First-principles data

compound & symmetry & system & method & result & lab value \\
\hline
tetragonal CuO (copper oxide) & #131 & - & DFT-PBE & a-axis lattice constant 2.958 Å; unit-cell parameter c 5.178 Å; calculated density 5.829 g cm⁻³; average nearest-neighbor distance ⟨dNN⟩ 1.966 Å; shortest O–neighbor distance in the first coordination shell 1.966 Å; maximum distance from O to its first-shell neighbors 1.966 Å & CuO (tenorite, C2/c): density 6.5 g/cm³ \\
wurtzite ZnO & P63mc & -1% uniaxial strain along [1-100] & DFT (LDA) & a-axis lattice constant 3.167 Å; unit-cell parameter c 5.166 Å; calculated density 5.979 g cm⁻³; average nearest-neighbor distance ⟨dNN⟩ 1.942 Å; shortest O–neighbor distance in the first coordination shell 1.942 Å; maximum distance from O to its first-shell neighbors 1.948 Å & unstrained ZnO (wurtzite, P63mc): a = 3.249, c = 5.204 Å; unstrained ZnO (zincite, P63mc): density 5.606 g/cm³ \\
MnZnSSe & Cm & - & DFT-PBE & a-axis lattice constant 6.844 Å; length of lattice vector b 4.003 Å; unit-cell parameter c 6.917 Å; calculated density 4.295 g cm⁻³; average nearest-neighbor distance ⟨dNN⟩ 2.393 Å; β (conventional cell) 109.2 deg & - \\
trigonal ordered Sn0.75Si1.25GeC & #156 & - & DFT-r2SCAN & a-axis lattice constant 3.656 Å; unit-cell parameter c 24.52 Å; calculated density 4.886 g cm⁻³; average nearest-neighbor distance ⟨dNN⟩ 2.166 Å; shortest C–neighbor distance in the first coordination shell 1.886 Å; maximum distance from C to its first-shell neighbors 2.232 Å & - \\
Rb & Im-3m & - & DFT-PBEsol & a-axis lattice constant 5.545 Å; calculated density 1.665 g cm⁻³; average nearest-neighbor distance ⟨dNN⟩ 4.802 Å; shortest Rb–neighbor distance in the first coordination shell 4.802 Å; maximum distance from Rb to its first-shell neighbors 4.802 Å & a = 5.62 Å (bcc), density 1.53 g/cm³ (at STP) \\
In2AlGaN4 & Pm & - & DFT-PBE & a-axis lattice constant 5.859 Å; length of lattice vector b 3.363 Å; unit-cell parameter c 10.98 Å; calculated density 5.869 g cm⁻³; average nearest-neighbor distance ⟨dNN⟩ 1.995 Å; β (conventional cell) 90.16 deg & - \\
rhombohedral Li8VO6 (lithium vanadium oxide) & #148 & pressurized to 2.5 GPa & DFT-r2SCAN & a-axis lattice constant 5.285 Å; unit-cell parameter c 14.68 Å; calculated density 2.840 g cm⁻³; average nearest-neighbor distance ⟨dNN⟩ 1.901 Å; mean bond length between the V site and its 6 nearest neighbours 1.973 Å & - \\
trigonal Li2ZrN2 (lithium zirconium nitride) & #164 & - & DFT-PBE & a-axis lattice constant 3.286 Å; unit-cell parameter c 5.467 Å; calculated density 4.324 g cm⁻³; average nearest-neighbor distance ⟨dNN⟩ 2.121 Å & a = 3.282, c = 5.46 Å \\
tetragonal SmScNi2Pb intermetallic & #136 & - & DFT-PBE & a-axis lattice constant 7.441 Å; unit-cell parameter c 7.080 Å & - \\
InGa2Al3P6 & Cm & +1.6% uniaxial strain along [001] & DFT-PBEsol & a-axis lattice constant 12.94 Å; length of lattice vector b 3.885 Å; unit-cell parameter c 11.23 Å; calculated density 3.401 g cm⁻³; average nearest-neighbor distance ⟨dNN⟩ 2.375 Å; shortest P–neighbor distance in the first coordination shell 2.345 Å & - \\
tetragonal IrPtAl2 intermetallic & #123 & (001) biaxial strain, ε = +2% & DFT-PBE & a-axis lattice constant 2.956 Å; unit-cell parameter c 6.604 Å; calculated density 12.70 g cm⁻³; average nearest-neighbor distance ⟨dNN⟩ 2.646 Å; shortest Al–neighbor distance in the first coordination shell 2.628 Å; maximum distance from Al to its first-shell neighbors 2.956 Å & - \\
monoclinic Hf4CN3 & #12 & (001) biaxial strain, ε = -3% & DFT-PBE & a-axis lattice constant 10.38 Å; length of lattice vector b 3.131 Å; unit-cell parameter c 5.703 Å; calculated density 13.98 g cm⁻³; average nearest-neighbor distance ⟨dNN⟩ 2.223 Å; shortest C–neighbor distance in the first coordination shell 2.225 Å & - \\
orthorhombic ordered Ga0.5Al0.5As0.5Sb0.5 & #25 & -1% [100] uniaxial strain & DFT-PBE & a-axis lattice constant 4.189 Å; length of lattice vector b 4.243 Å; unit-cell parameter c 5.998 Å; calculated density 4.570 g cm⁻³; average nearest-neighbor distance ⟨dNN⟩ 2.553 Å; shortest Al–neighbor distance in the first coordination shell 2.512 Å & - \\
L11 PtCu & R-3m & +1% biaxial strain in the (0001) plane & DFT-PBE & a-axis lattice constant 2.763 Å; unit-cell parameter c 12.89 Å; calculated density 15.12 g cm⁻³; average nearest-neighbor distance ⟨dNN⟩ 2.676 Å; shortest Pt–neighbor distance in the first coordination shell 2.676 Å; maximum distance from Pt to its first-shell neighbors 2.763 Å & unstrained PtCu (L1_1 (rhombohedral, ordered), R-3m): a = 2.7, c = 12.9 Å; unstrained PtCu (hongshiite, R-3m): density 15.75 g/cm³ \\
rhombohedral ordered Hf0.5Zr0.5C & #166 & - & DFT-PBE & a-axis lattice constant 3.309 Å; unit-cell parameter c 16.20 Å; calculated density 9.525 g cm⁻³; average nearest-neighbor distance ⟨dNN⟩ 2.334 Å; shortest C–neighbor distance in the first coordination shell 2.328 Å; maximum distance from C to its first-shell neighbors 2.351 Å & - \\
trigonal ordered MoSSe0.5Te0.5 & #156 & - & rev-vdW-DF2 & a-axis lattice constant 3.291 Å; unit-cell parameter c 12.95 Å; calculated density 6.324 g cm⁻³; average nearest-neighbor distance ⟨dNN⟩ 2.493 Å & - \\
trigonal HfPtSSe3 & #156 & - & PBE+D3(BJ) & a-axis lattice constant 3.692 Å; unit-cell parameter c 11.17 Å; calculated density 8.096 g cm⁻³; average nearest-neighbor distance ⟨dNN⟩ 2.551 Å; shortest Se–neighbor distance in the first coordination shell 2.508 Å; maximum distance from Se to its first-shell neighbors 2.680 Å & - \\
KCoMnF6 & Imma & - & PBE+U & a-axis lattice constant 7.274 Å; length of lattice vector b 7.775 Å; unit-cell parameter c 10.11 Å & - \\
cubic Rb3Bi intermetallic & #225 & pressurized to 2 GPa & DFT-PBEsol & a-axis lattice constant 8.520 Å; calculated density 4.998 g cm⁻³; average nearest-neighbor distance ⟨dNN⟩ 3.689 Å; mean bond length between the Rb site and its 8 nearest neighbours 3.689 Å & Rb3Bi (Fm-3m) at ambient pressure: a = 8.98 Å (powder, X-ray diffraction); Rb3Bi (cubic, Fm-3m) at ambient pressure: density 4.27 g/cm³ (X-ray density) \\
rhombohedral ordered Sc0.5In0.5N & #166 & (10-10) biaxial strain, ε = -2% & DFT-PBE & a-axis lattice constant 3.299 Å; unit-cell parameter c 15.45 Å; calculated density 6.529 g cm⁻³; average nearest-neighbor distance ⟨dNN⟩ 2.252 Å; shortest Sc–neighbor distance in the first coordination shell 2.233 Å; maximum distance from Sc to its first-shell neighbors 2.280 Å & - \\
Li2CdZnP2 & R3m & - & DFT-PBE & a-axis lattice constant 4.202 Å; unit-cell parameter c 20.64 Å; calculated density 4.002 g cm⁻³; average nearest-neighbor distance ⟨dNN⟩ 2.519 Å; shortest Li–neighbor distance in the first coordination shell 2.491 Å; maximum distance from Li to its first-shell neighbors 2.994 Å & - \\
monoclinic TiTaNb3Ru5 intermetallic & #6 & - & DFT-PBE & a-axis lattice constant 6.938 Å; length of lattice vector b 3.098 Å; unit-cell parameter c 7.321 Å; calculated density 10.71 g cm⁻³; average nearest-neighbor distance ⟨dNN⟩ 2.647 Å; β (conventional cell) 93.83 deg & - \\
trigonal ordered Si1.5Ge0.5C & #156 & pressurized to 20 GPa & DFT-PBEsol & a-axis lattice constant 2.937 Å; unit-cell parameter c 18.60 Å; calculated density 4.326 g cm⁻³; average nearest-neighbor distance ⟨dNN⟩ 1.965 Å; shortest Ge–neighbor distance in the first coordination shell 2.351 Å; maximum distance from Ge to its first-shell neighbors 2.937 Å & - \\
rhombohedral VTaSi2 (vanadium tantalum silicide) & #166 & - & DFT-PBE & a-axis lattice constant 3.582 Å; unit-cell parameter c 17.15 Å; calculated density 7.530 g cm⁻³; average nearest-neighbor distance ⟨dNN⟩ 2.484 Å & - \\
TaW3O8 & Pmmm & - & DFT-PBE & a-axis lattice constant 2.747 Å; length of lattice vector b 7.062 Å; unit-cell parameter c 7.077 Å; calculated density 10.41 g cm⁻³; average nearest-neighbor distance ⟨dNN⟩ 1.998 Å; shortest W–neighbor distance in the first coordination shell 1.982 Å & - \\
rhombohedral BaPb3 intermetallic & #166 & - & DFT-r2SCAN & a-axis lattice constant 7.393 Å; unit-cell parameter c 26.10 Å; calculated density 9.180 g cm⁻³; average nearest-neighbor distance ⟨dNN⟩ 3.381 Å; shortest Ba–neighbor distance in the first coordination shell 3.697 Å; maximum distance from Ba to its first-shell neighbors 3.758 Å & a = 7.291, c = 25.644 Å (diffraction), density 9.62 g/cm³ (Mg3In type, single crystal, X-ray density, single-crystal X-ray diffraction) \\
tetragonal PrCr4Al8 intermetallic & #139 & - & DFT-PBE & a-axis lattice constant 9.033 Å; unit-cell parameter c 5.065 Å & a = 9.033, c = 5.128 Å (CeMn4Al8 type) \\
orthorhombic Sc2AlN3 (scandium aluminum nitride) & #71 & (001) biaxial strain, ε = -1.5% & DFT-r2SCAN & a-axis lattice constant 3.025 Å; length of lattice vector b 4.379 Å; unit-cell parameter c 9.270 Å; calculated density 4.297 g cm⁻³; average nearest-neighbor distance ⟨dNN⟩ 2.119 Å; shortest N–neighbor distance in the first coordination shell 2.082 Å & - \\
tetragonal Fe5Pt2Ni3 intermetallic & #123 & (001) biaxial strain, ε = -1% & DFT-PBEsol & a-axis lattice constant 2.566 Å; unit-cell parameter c 17.93 Å; calculated density 11.89 g cm⁻³; average nearest-neighbor distance ⟨dNN⟩ 2.508 Å; shortest Pt–neighbor distance in the first coordination shell 2.566 Å; maximum distance from Pt to its first-shell neighbors 2.657 Å & - \\
orthorhombic ordered Ba0.5Sr0.5TiO3 & #38 & pressurized to 4 GPa & DFT-PBEsol & a-axis lattice constant 7.806 Å; length of lattice vector b 5.529 Å; unit-cell parameter c 5.531 Å; calculated density 5.796 g cm⁻³; average nearest-neighbor distance ⟨dNN⟩ 2.083 Å; shortest Sr–neighbor distance in the first coordination shell 2.700 Å & - \\
orthorhombic TiGaSb (titanium gallium antimonide) & #43 & - & DFT-PBEsol & a-axis lattice constant 5.260 Å; length of lattice vector b 9.202 Å; unit-cell parameter c 8.909 Å; calculated density 7.373 g cm⁻³; average nearest-neighbor distance ⟨dNN⟩ 2.732 Å; shortest Ti–neighbor distance in the first coordination shell 2.720 Å & - \\
trigonal PdNiAgIn2 intermetallic & #156 & - & DFT-PBEsol & a-axis lattice constant 4.353 Å; unit-cell parameter c 5.397 Å; calculated density 9.424 g cm⁻³; average nearest-neighbor distance ⟨dNN⟩ 2.625 Å; shortest Pd–neighbor distance in the first coordination shell 2.687 Å; maximum distance from Pd to its first-shell neighbors 2.897 Å & - \\